First-principles data

Ti2Pt2GeSi (space group P-4m2), +0.75% biaxial strain in the (001) plane; PW91; volume per atom 18 A^3/atom
RbSr2AsBr2 (space group P-6m2); HSE03; calculated E_g (direct) 1.016 eV
intermetallic TiWAl6 (space group Cmmm); PET-MAD-S 1.6 (machine-learned potential); lowest zone-center optical phonon frequency (negative if imaginary) 141.2 cm-1
ZrTi2NbSi8 (zirconium titanium niobium silicide) (space group Pm); r2SCAN; density of electronic states g(E) within roughly 0.4 eV on either side of the Fermi level 0.325 states/eV per atom
Ag5NBr2 (space group R-3m); PET-OMat-S (machine-learned potential); lowest zone-center optical phonon frequency (negative if imaginary) -88.86 cm-1
SnPtS4 (tin platinum sulfide) (space group C2/m), -1.5% uniaxial strain along [001]; PBE+D3(BJ); lattice parameter a 12.89 Å; cell parameter along the b axis 3.618 Å; unit cell dimension c 12.26 Å; mass density 5.892 g/cc; average distance from each atom to its closest neighbor 2.437 Å; minimum distance from Sn to its nearest neighbors 2.542 Å
HfZrO4 (space group Cmmm), -2% biaxial strain in the (001) plane; SevenNet-l3i5 (machine-learned potential); volume per atom 13 A^3/atom
FeB (space group Pnma); PET-OMat-S (machine-learned potential); volume per atom 8 A^3/atom [expt.: volume 8.23 Å³/atom (300 K, diffraction)]
Zn2MgWO6 (zinc magnesium tungsten oxide) (space group I4/m); PBE; mass density 6.415 g/cc; average distance from each atom to its closest neighbor 1.977 Å; lattice parameter a 5.519 Å; unit cell dimension c 7.392 Å; avg. NN distance at the Zn site (12 neighbors) 2.742 Å
LiCuZrS3 (lithium copper zirconium sulfide) (space group Cmcm); PBE; calculated E_gap 0.5 eV
intermetallic MnFe2Ni (space group C2/m); PBEsol (remark: doubtful); density of electronic states g(E) within roughly 0.2 eV on either side of the Fermi level 1.519 states/eV per atom; average v_F 2.360 10⁵ m/s; electron spin polarization in an energy window around E_F -11.83 %; maximum spin magnetic moment on a single atom 1.461 Bohr magnetons
Mg5Cd2O7 (magnesium cadmium oxide) (space group I4/mmm); PBE; mass density 4.921 g/cc; average distance from each atom to its closest neighbor 2.116 Å; lattice parameter a 3.157 Å; unit cell dimension c 31.03 Å; avg. NN distance at the Cd site (6 neighbors) 2.273 Å
rocksalt LiF; PBE (remark: without LO-TO splitting); highest phonon wavenumber at q = 0 (without LO–TO splitting) 275 cm-1 [expt.: highest zone-centre phonon 305.2 cm⁻¹]
Sr5Bi3 (space group P63/mcm), -0.75% uniaxial strain along [11-20]; PET-OMat-S (machine-learned potential); volume per atom 39 A^3/atom
LiBe2BO3F2 (space group R32); r2SCAN+D3(BJ); heat of formation -2.9 eV atom⁻¹
NbMoN2 (niobium molybdenum nitride) (space group P-3m1), +3% biaxial strain in the (0001) plane; PBEsol; strain perpendicular to the (0001) plane -1.938 %
InGaAl2Se6 (indium gallium aluminum selenide) (space group R3), +2.4% biaxial strain in the (0001) plane, other dimensions held; PBE; average distance from each atom to its closest neighbor 2.631 Å; minimum distance from Se to its nearest neighbors 2.600 Å; longest Se bond length in the first coordination shell 2.874 Å
half-Heusler HfCoBi (space group F-43m); r2SCAN (remark: without LO-TO splitting); highest phonon wavenumber at q = 0 (without LO–TO splitting) 219 cm-1
Mg2GeO2Te2 (space group Cm); PBE+D3(BJ); density of electronic states g(E) within roughly 0.4 eV on either side of the Fermi level 0.096 states/eV per atom
intermetallic MnPd (space group Pm-3m); PBEsol (remark: not the ground state); density of electronic states g(E) within roughly 0.2 eV on either side of the Fermi level 0.547 states/eV per atom; average v_F 6.122 10⁵ m/s; electron spin polarization in an energy window around E_F -41.75 %; maximum spin magnetic moment on a single atom 3.885 Bohr magnetons [expt.: MnPd (CuAuI type, P4/mmm): ordered moment 4.4 μB (for Mn, 298 K, neutron diffraction)]
Ru4Ge3C (space group R3), +1% uniaxial strain along [0001]; HSE06@PBE (remark: doubtful: the step to a band edge, which was taken from another method's bands, may not hold here); calculated E_g (direct) 0.564 eV
CoSbS (space group P213); r2SCAN; volume per atom 17 A^3/atom [expt.: CoSbS (Pmn21): volume 17.15 Å³/atom (diffraction)]
MgBa2TeO6 (space group Fm-3m); LDA (VWN) (remark: doubtful); hole effective mass (harmonic mean over directions) 1.266 m_e
PbGeSSe (space group Pmn2_1); RPBE; calculated E_gap 0.4 eV